We ran PET-OMat-S (machine-learned potential) on Au2 Ga1 Y4 Zn1 (R-3m) and found that its volume is 23.3 Å3/atom.

We ran DFT-r2SCAN on Cr1 Fe2 S4 (Cm) (remark: doubtful: the cells may be in different spin or electronic states, so their differences needn't come from the stated change) and found that its volume is 16.6 Å3/atom.

We ran DFT-r2SCAN on Ba2CoSeO6 (Fm-3m) and found that its volume is 12.6 Å3/atom.

When RbMoTeO6 (P312) is calculated with SevenNet-0 (machine-learned potential), the volume is 17.3 Å3/atom.

We ran HSE06+D3(BJ) on C<sub>50</sub>H<sub>60</sub>N<sub>4</sub>S<sub>2</sub> (P-1) (at 2 GPa) (remark: doubtful: the cell isn't fully relaxed) and found that its volume is 8.1 Å3/atom. When C50H60N4S2 (P-1) at ambient pressure is measured, the volume is 9.71 Å³/atom (293 K, diffraction).

When C6H3I3 (P212121) is calculated with r2SCAN+D3(BJ), the volume is 18.7 Å3/atom. In experiments on it, the volume is 18.62 Å³/atom (161 K, diffraction).

When In3AlSb4 (P2/m) is calculated with PET-MAD-S 1.6 (machine-learned potential), the volume is 26.9 Å3/atom.

When Ba2 Cd1 N1 Ru1 (P4/mmm) is calculated with DFT-r2SCAN, the volume is 26.1 Å3/atom.

When Mn1 Ni4 Sc1 (F-43m) is calculated with DFT-r2SCAN, the volume is 12.7 Å3/atom.

We ran DFT-r2SCAN on As3 Rh4 Sb1 Zr4 (P-43m) (uniaxial [001] strain of -2.25%) and found that its volume is 19.1 Å3/atom.

We ran MEAM (force field) on Pt3 V2 (Immm) and found that its volume is 14.2 Å3/atom.

We ran PET-MAD-S 1.6 (machine-learned potential) on indium monophosphide and found that its volume is 25.7 Å3/atom. In experiments on InP (F-43m), the volume is 25.41 Å³/atom (diffraction).

When Pb4 S1 Se1 Te2 (P2/m) is calculated with DFT-PBEsol, the volume is 30.1 Å3/atom.

We ran PET-OMat-S (machine-learned potential) on Fe3CoPt4 (C2/m) and found that its volume is 13.0 Å3/atom.

When Ba2 Ir1 Pt1 Sb2 (P-6m2) is calculated with DFT-HSE06, the volume is 29.4 Å3/atom.

When Ag1 Cu4 Ir1 (P3m1) (uniaxial [11-20] strain of +3%) is calculated with SevenNet-l3i5 (machine-learned potential), the volume is 13.6 Å3/atom.